formula & space group & system & measured & functional & remark & result \\
\hline
ordered Cd₀.₅Hg₀.₅Se₀.₅Te₀.₅ & Pmm2 & (001) in-plane biaxial strain of -1% & - & PBE & - & length of lattice vector a 4.502 Å; b 4.510 Å; c 6.494 Å; density 6.544 g/cm^3; average nearest-neighbor distance 2.743 Å; shortest Te–neighbor distance in the first coordination shell 2.832 Å \\
ordered Mg₀.₅Cd₀.₅I₂ & - & nanosheet & - & PBE0 & - & electron affinity 3.21 eV \\
SrFeGe₂O₆ & C2/c & - & - & r2SCAN & - & largest on-site spin moment 3.670 Bohr magnetons \\
ordered Ba₀.₅Sr₀.₅ZrO₃ & Pmm2 & - & - & SevenNet-0 (machine-learned potential) & without LO-TO splitting & highest phonon wavenumber at q = 0 (without LO–TO splitting) 734 cm-1 \\
LiNiO2 & C2/m & - & - & MACE-MPA-0 (machine-learned potential) & - & mean atomic volume 8.8 Å^3/atom \\
TiCoSi & P6̄2m & uniaxial strain ∥ [11̄00]: -3%, transverse dimensions constant & - & PBE & - & calculated E_gap 0.00 eV \\
NbSb₂ & C2/m & (010) in-plane biaxial strain of +0.8% & unstrained NbSb2 (C2/m): volume = 22.35 Å³/atom (diffraction) & r2SCAN & - & mean atomic volume 23.1 Å^3/atom \\
ordered Cd₀.₁₂₅Zn₀.₈₇₅S₀.₇₅Te₀.₂₅ & P3m1 & - & - & PET-OMAD-S (machine-learned potential) & - & bulk modulus 64 GPa \\
InAl₂ & I4/mmm & P = 8 GPa & - & PET-OMAD-S (machine-learned potential) & - & lowest optical phonon frequency at Γ (imaginary shown as negative) 72.34 cm-1 \\
MgCdZnTe3 & P3m1 & +1% biaxial strain in the (0001) plane & - & PBE & without LO-TO splitting & highest phonon wavenumber at q = 0 (without LO–TO splitting) 252 cm-1 \\
ScSbI₆ & - & nanosheet & - & PBEsol & without LO-TO splitting & highest phonon wavenumber at q = 0 (without LO–TO splitting) 232 cm-1 \\
FeCl₂ & C2/m & - & FeCl2 (R-3m): saturation moment per atom = 1.467 μB (single crystal, in a saturating field, 4.2 K, saturation magnetisation above the metamagnetic transition) & r²SCAN+rVV10 & not the ground state & total magnetic moment per atom 0.00 μB per atom \\
spinel CdCr₂S₄ & Fd3̄m & - & saturation moment per atom = 0.86 μB (spinel) & r2SCAN & - & total magnetic moment per atom 0.86 μB per atom \\
ordered Mg₀.₇₅Zn₀.₂₅O & Cmmm & +1% uniaxial deformation along [100] & - & PBE & - & mean atomic volume 9.8 Å^3/atom \\
ordered Ga₀.₅Al₁.₅O₃ & R3 & - & Ga0.5Al1.5O3 (alloy, R-3c): band gap = 7.88 eV (film, XPS energy-loss onset) & revTPSS & - & calculated E_gap 4.90 eV \\
Al₃PAs₂ & P3m1 & - & - & PBEsol & - & direction-averaged hole mass mh (harmonic mean) 0.269 mₑ; G_VRH 41.42 GPa; Hill-averaged Young's modulus 105.3 GPa; c11 140.2 GPa; c12 49.49 GPa \\
CdCuO₂ & P3m1 & - & - & r2SCAN & - & E_f -0.73 eV per atom \\
ordered Ge₀.₅Si₂.₅N₄ & I4̄ & uniaxial strain ∥ [110]: +1.5%, transverse dimensions constant & - & SevenNet-l3i5 (machine-learned potential) & - & strain energy Es 3.207 meV atom⁻¹; uniaxial tensile stress (negative in compression) 6.746 GPa \\
ScB₂N₃ & Amm2 & - & - & rev-vdW-DF2 & - & average electron effective mass 1.03 mₑ \\
CdZn₂O₃ & Imm2 & (001) in-plane biaxial strain of +1.5% & - & HSE06@PBE & - & calculated Eg (direct) 1.670 eV \\
SnO & Cmc2₁ & P = 0.5 GPa & - & PBE+D3(BJ) & - & direction-averaged hole mass mh (harmonic mean) 0.915 mₑ \\
cuprite Cu₂O & - & (001) in-plane biaxial strain of -1.5% & - & PET-OMat-S (machine-learned potential) & - & strain energy Es -0.610 meV atom⁻¹; ⟨σ∥⟩ (tension positive) 0.308 GPa \\
TaSiGe₂ & P3m1 & - & - & PBEsol & - & density 6.557 g/cm^3; average nearest-neighbor distance 2.448 Å; length of lattice vector a 3.756 Å; c 14.69 Å; Ta-site bond length averaged over the 4 nearest neighbours 2.520 Å \\
CoIr2Si6 & P-3m1 & +2% uniaxial strain along [1-100], other dimensions held & - & PBE & - & DOS near EF (about ±0.2 eV) 0.342 states/eV per atom; strain energy Es 4.252 meV atom⁻¹; uniaxial tensile stress (negative in compression) 4.579 GPa \\